As measured, bulk BaH2TeO2F4 (Pmn21) has an optical gap of 5.9 eV. Calculations on BaH2TeO2F4 (100) in No. 31 (8.2 Å thick film) with HISS yield a computed smallest direct gap of 7.105 eV. With HSEsol, we obtain for Mn3Ir2Pt10Ga in No. 25 (distant dopant pair) a density of states within about 0.4 eV of the Fermi level of 0.481 states/eV per atom, a spin polarisation near the Fermi level of 14.73 %, a net spin moment of the cell of 13.38 μB and a largest spin moment on one atom of 4.290 μB. Calculations on the (110) surface of Fe2Co in I4/mmm (7.9 Å film) with PBEsol yield a density of states within about 0.2 eV of the Fermi level of 0.762 states/eV per atom, a spin polarisation near the Fermi level of -51.08 % and a largest spin moment on one atom of 2.777 μB. With SOGGA, we obtain for TiSiSb (100) in No. 129 (7.2 Å thick film) a work function of 4.25 eV.